Calculated properties

crystal  symmetry  experiment  theory  volume per atom [Å^3/atom]
RhCu5  Cmmm  -  PBEsol  12
As2MgZr2  #127  -  r2SCAN  19
SeSn2Te5Ti  #8  -  rev-vdW-DF2  30
MgMo2Ni3  P4/mmm  -  MACE-MPA-0 (machine-learned potential)  13
calcium metagermanate  #15  CaGeO3 (Pnma): volume 10.32 Å³/atom (diffraction)  SevenNet-0 (machine-learned potential)  14
half-Heusler BiPdYb  -  -  r2SCAN  25
Mo4Co3Ir  Pmm2  -  PBEsol  13
Nb4NiRu5  #12  -  r2SCAN  15
Sc3CP  Cmcm  -  r2SCAN  17
CaGa3InTi2  #42  -  SCAN+rVV10  19
AlBaSi2Zn  #119  -  r²SCAN+SOC  21
Cs2F5MoO  #107  -  HSE06  22